First-principles data

zinc-blende boron phosphide / vdW-DF3-opt2 / volume: 11.7 Å³/atom [lab value: volume = 11.68 Å³/atom (diffraction)]
Ag2 Rb1 S4 Sb1 [P3_221, trigonal] / HSE06, corrected for spin-orbit coupling / calculated band gap: 1.83 eV
thallium bismuth telluride [R-3m, rhombohedral] / revTPSS / calculated band gap: 0.38 eV
ferruccite (NaBF4) [Cmcm] / GGA-PBEsol / calculated least direct gap: 8.17 eV